When substitutional phosphorus on the silicon site (next to 1 Si and 3 Te) in Si₂Te₂I [P-1, No. 2] (substitution level 1/12) is calculated with DD-r2SCANH (remark: doubtful), the computed largest gap near E_F is 1.262 eV and the computed electronic gap between occupied and empty levels is 1.262 eV.
When substitutional phosphorus on the sulfur site (1-fold site) in Bi₂OS₂ [P4/nmm, No. 129] (dopant: P, 5%) is calculated with r2SCAN+D3(BJ), the computed largest gap near E_F is 0.509 eV and the computed electronic gap between occupied and empty levels is 0.375 eV. In the lab, undoped Bi2OS2 (tetragonal layered, CeOBiS2 type, P4/nmm) shows a band gap of 0.99 eV (powder, diffuse reflectance).
We ran DFT-LDA on Ti substituting for Ag in AgAlS2 [P3m1] (1 in 9) and found that its computed largest gap near E_F is 1.198 eV and its computed electronic gap between occupied and empty levels is 0.000 eV. Experimentally, undoped AgAlS2 (chalcopyrite, I-42d) has a band gap of 3.13 eV.
When In substituting for Ge in Zn2GeSiN4 [I-4] (1 in 4) is calculated with HSE06 hybrid DFT, the computed largest gap near E_F is 2.831 eV, the computed electronic gap between occupied and empty levels is 0.000 eV, the total magnetization of the cell is 1 Bohr magnetons and the largest atomic spin magnetic moment is 0.167 Bohr magnetons.